First-principles data

* NiAl (space group P213), on the lattice of PtAl: EAM (force field) (remark: without LO-TO splitting) highest-frequency Γ mode without LO–TO splitting 273 cm-1
* MoN2V (space group P4/mmm): GGA-PBE average volume per atom 9.6 A^3/atom
* Co2CsF7 (space group Cmmm): PBE+U average volume per atom 17.3 A^3/atom
* ZnCl2 (space group Pna21), -0.8% uniaxial strain along [010]: PET-OMAD-S (machine-learned potential) average volume per atom 25.5 A^3/atom; vs experiment: unstrained ZnCl2 (P21/c): volume = 25.33 Å³/atom (diffraction)
* TlFeO3 (space group R-3c), -2% biaxial strain in the (10-10) plane: GGA-PBE average DOS within approximately ±0.2 eV of the Fermi level 0.491 states/eV per atom, spin polarization near the Fermi level -47.74 %, maximum local spin moment 2.684 μ_B, strain energy E_s 7.121 meV/atom, average in-plane stress (σ_xx + σ_yy)/2 (tensile > 0) -4.818 GPa
* Pt2Pd2GeSi3 (space group Pm), -3% uniaxial strain along [001]: r²SCAN average volume per atom 15.2 A^3/atom
* BaPd3NiC (space group Pnma): GGA-PBE average volume per atom 16.7 A^3/atom
* cubic potassium hexabromostannate: GGA-PBEsol enthalpy of formation -1.32 eV atom⁻¹; vs experiment: K2SnBr6 (phase not stated): formation enthalpy = -1218 kJ/mol (298 K)
* Al3Lu (space group P63/mmc): r²SCAN average DOS within approximately ±0.2 eV of the Fermi level 0.323 states/eV per atom
* triiron tetraselenide (space group C2/m), no spin: LDA (remark: doubtful: it includes the strain energy of another functional's geometry) energy relative to the ferromagnetically initialized state -40.37 meV per Fe atom
* C3Sn5 (space group P-43m): PET-MAD-S 1.6 (machine-learned potential) average volume per atom 20.2 A^3/atom
* ordered Hg0.75Zn0.25Te (space group P-4m2): HSE theoretical band gap E_g 0.25 eV